Simulation summary

formula  symmetry  system  lab value  functional  remark  result
NaCl-type SnSe  -  -  SnSe (alpha-SnSe, GeS type, orthorhombic Pnma): bulk modulus = 31.1 GPa (synchrotron powder XRD in DAC)  r²SCAN  -  bulk modulus 53 GPa
monoclinic Sc2Zr2Se5S  Pm, #6  -  -  r²SCAN  -  mean distance from Se to its 4 nearest neighbours 2.722 Å; mean distance from S to its 4 nearest neighbours 2.607 Å
orthorhombic Sr3MgIn(010) surface  Cmcm, #63  d_slab = 11.0 Å  -  r²SCAN+SOC  -  theoretical band gap 0.0 eV
tetragonal Fe5WSi4  P4/mmm, #123  -  -  MACE-MPA-0 (machine-learned potential)  without LO-TO splitting  highest zone-center phonon 361 cm⁻¹